First-principles data

| Compound | Symmetry | lab value | Theory | Remark | Result |
|---|---|---|---|---|---|
| BaSiTeO₆ | P312 | - | HSE06 | - | theoretical lowest direct bandgap 5.65 eV; theoretical SOC-corrected band gap 5.44 eV; mass density 5.17 g/cm³; energy above the convex hull of competing phases 24 meV per atom |
| BiGa₂S₄ | P4/nnc | - | HSE06 | - | theoretical lowest direct bandgap 3.44 eV; theoretical SOC-corrected band gap 2.39 eV |
| Dy₂HfO₅ | Cmcm | - | HSE06 | 4f levels left out | theoretical lowest direct bandgap 5.82 eV; theoretical SOC-corrected band gap 5.66 eV |
| BaTiF₆ | R3̄m | - | HSE06 | - | theoretical lowest direct bandgap 6.95 eV; theoretical SOC-corrected band gap 6.82 eV; mass density 4.26 g/cm³; energy above the convex hull of competing phases -97 meV per atom |
| half-Heusler ScPtSb | - | - | HSE06 | - | theoretical lowest direct bandgap 1.40 eV |
| Ga₂Te₅ | I4/m | Ga2Te5 (I4/m): smallest direct gap = 1.36 eV (film, optical absorption corrected for scattering) | HSE06 | - | theoretical lowest direct bandgap 1.55 eV; theoretical SOC-corrected band gap 1.44 eV |
| Ba₂YFeO₅ | P2₁/c | - | HSE06 | - | theoretical lowest direct bandgap 4.39 eV |
| LuTaO₄ | P2/c | LuTaO4 (phase not stated): density = 9.75 g/cm³ | HSE06 | - | theoretical lowest direct bandgap 6.16 eV; mass density 9.39 g/cm³; energy above the convex hull of competing phases -60 meV per atom |
| InAl₂As₃ | Cc | - | HSE06 | - | theoretical lowest direct bandgap 1.98 eV |
| GdB3O6 | C2/c | - | HSE06 | - | theoretical lowest direct bandgap 7.53 eV |
| Cu₂Cd₃P₁₀ | R3m | - | HSE06 | - | theoretical lowest direct bandgap 1.66 eV |
| Bi₁₂SnO₂₀ | I23 | - | HSE06 | - | theoretical lowest direct bandgap 3.97 eV |
| Bi₄Te₃S₃ | Cm | Bi2Te1.5S1.5 (alloy, R-3m): band gap = 0.2 eV (ARPES at 10-80 K) | HSE06 | - | theoretical lowest direct bandgap 0.64 eV; theoretical SOC-corrected band gap 0.17 eV |
| Cu₈Au(BC₄N₄)₇(CN)₄ | P4̄2m | - | HSE06 | - | theoretical lowest direct bandgap 2.92 eV |
| LiSiB | F4̄3m | - | HSE06 | - | theoretical lowest direct bandgap 3.16 eV; mass density 2.47 g/cm³; energy above the convex hull of competing phases 40 meV per atom |
| Mg₂CdS₃ | C2/m | - | HSE06 | - | theoretical lowest direct bandgap 2.67 eV; theoretical SOC-corrected band gap 2.67 eV |
| Al₄Sb₃As | P4̄3m | - | HSE06 | - | theoretical lowest direct bandgap 1.57 eV; theoretical SOC-corrected band gap 1.22 eV |
| LaY₇O₁₂ | C2/c | - | HSE06 | - | theoretical lowest direct bandgap 5.64 eV; mass density 5.20 g/cm³; energy above the convex hull of competing phases 13 meV per atom |
| SrMg₂N₂ | P3̄m1 | - | HSE06 | - | theoretical lowest direct bandgap 2.91 eV |
| NaSbTe₂ | R3̄m | NaSbTe2 (alloy, Fm-3m): band gap = 0.47 eV | r2SCAN+rVV10 | - | theoretical lowest direct bandgap 1.24 eV |
| CuIn₃Sb₂Te₂ | P4̄m2 | - | HSE06 | - | theoretical lowest direct bandgap 0.54 eV |
| Ba₅Sc₆O₁₄ | Cmc2₁ | - | PBE0 | - | theoretical lowest direct bandgap 5.81 eV; theoretical SOC-corrected band gap 5.80 eV; mass density 4.25 g/cm³; energy above the convex hull of competing phases 101 meV per atom |
| ScInSe₃ | Cmc2₁ | - | HSE06+D3 | - | theoretical lowest direct bandgap 1.81 eV; theoretical SOC-corrected band gap 1.18 eV; mass density 5.43 g/cm³; energy above the convex hull of competing phases 56 meV per atom |
| Sr2Al6O11 | Pnnm | - | HSE06 | - | theoretical lowest direct bandgap 5.93 eV |